When a 2D sheet of InGaS₂ (indium gallium sulfide) (space group #164) (2 ML) is calculated with PBE0@PBE, the computed band gap is 3.06 eV. We ran r2SCAN+D3(BJ) on a 2D sheet of BiIr₂NbS₈ (bismuth iridium niobium sulfide) (space group #31) (1 ML) and found that its computed band gap is 0.38 eV. We ran SCAN on YAu4In (space group F-43m) and found that its computed band gap is 0.00 eV. When the (110) surface of TiZrC2 (space group P4/mmm) (6.8 Å film) is calculated with PBE, the computed band gap is 0.00 eV. When the (112̄0) face of LiBaBi intermetallic (space group #187) (film thickness 9.7 Å) is calculated with r2SCAN, the computed band gap is 0.40 eV. When fluorite CdF2 (space group Fm-3m) is calculated with HSE06@PBE, the computed band gap is 5.10 eV. When it is measured, the band gap is 7.8 eV (an indirect gap, at an unstated temperature). We ran HSE06 on Zn₅SeTe₄ (space group #160) and found that its computed band gap is 1.66 eV. We ran LDA on InGaSe₃ (indium gallium selenide) (space group #160) (remark: doubtful: the gap is so narrow that the bands may be crossed or inverted) and found that its computed band gap is 0.10 eV. We ran PBE+D3 on a NaLaOSe(112̄0) slab (space group #160) (film thickness 12.0 Å) and found that its computed band gap is 1.93 eV. We ran HSE06@PBE on Al₂AsP (space group #115) and found that its computed band gap is 1.91 eV. We ran HSE06@PBE on BeCdO₂ (beryllium cadmium oxide) (space group #31) and found that its computed band gap is 2.30 eV. We ran HSE06@PBE on a sheet of Ga2TeSe (space group R3m) (3 layers) and found that its computed band gap is 1.27 eV. Experimentally, GaTe0.5Se0.5 (alloy, monoclinic, C2/m) has a band gap of 1.8 eV (nanostructure, photoluminescence). We ran HSE06@PBE on La₆Ag₂SiGeS₁₄ (space group #143) and found that its computed band gap is 3.08 eV. When the (11-20) surface of RuCoAl4 (space group R-3m) (4.1 Å film) is calculated with PBEsol, the computed band gap is 0.00 eV. When a Sn₂GeSi(010) slab (space group #8) (film thickness 8.2 Å) is calculated with PBEsol, the computed band gap is 0.00 eV. We ran HSE06@PBE on Hg₃AsSe₄I (space group #186) and found that its computed band gap is 1.88 eV. Experiment gives it a band gap of 2.13 eV (optical absorption). We ran LDA on a wurtzite ZnS(101̄0) slab (space group #186) (film thickness 13.3 Å) and found that its computed band gap is 2.01 eV. When bulk ZnS (2H, P63mc) is measured, the band gap is 3.91 eV (2 K, gap at Gamma). When ZrSiGe₂O₈ (space group #10) is calculated with PBEsol, the computed band gap is 1.57 eV. When NiAs (space group Cmc21) is calculated with LDA, the computed band gap is 0.00 eV. In experiments on NiAs (niccolite, P63/mmc), the band gap is 0 eV (metallic, no gap). We ran HSE06@PBE on a sheet of MgZnCl4 (space group P2/m) (1 layer) and found that its computed band gap is 6.06 eV. When a (0001) film of Cu (about 13 Å thick, with Rh for the outermost Cu) is calculated with PBE, the computed band gap is 0.00 eV. We ran HSE06@PBE on a 2D sheet of WSeS (space group #12) (2 ML) and found that its computed band gap is 1.88 eV. In the lab, WSeS (P3m1) shows an optical gap of 1.9 eV (film, 1 layer, 0 K, photoluminescence). When chalcopyrite MgSnAs₂ is calculated with HSE06@PBE, the computed band gap is 0.96 eV. We ran LDA on the (0001) surface of hexagonal-diamond Ge (space group P63/mmc) (13.2 Å film, hydrogen-capped) and found that its computed band gap is 0.00 eV. When a sheet of W2Te3S (space group Cm) (2 layers) is calculated with r2SCAN, the computed band gap is 1.14 eV. When a 2D sheet of InCr₃O₄Cl₄ (space group #25) (2 ML) is calculated with r2SCANh, the computed band gap is 2.57 eV. We ran LDA on CdZnSnO₄ (cadmium zinc tin oxide) (space group #51) and found that its computed band gap is 0.61 eV. We ran HSE03 on MgCdO2 (space group P-4m2) and found that its computed band gap is 2.28 eV. When a sheet of InGaSeTe (space group R3m) (1 layer) is calculated with PBE+D3(BJ), the computed band gap is 0.48 eV. We ran PBE+D3(BJ) on the (110) face of diamond (C) (H-capped slab of thickness 6.3 Å) and found that its computed band gap is 2.26 eV. When bulk C (diamond, Fd-3m) is measured, the band gap is 5.45 eV (298 K). When the (110) surface of CSi2 (space group Imma) (3.8 Å film) is calculated with PBE, the computed band gap is 0.00 eV. When the (100) surface of MgAs2O6 (space group P42/mnm) (8.9 Å film) is calculated with HSE06@PBE, the computed band gap is 3.45 eV.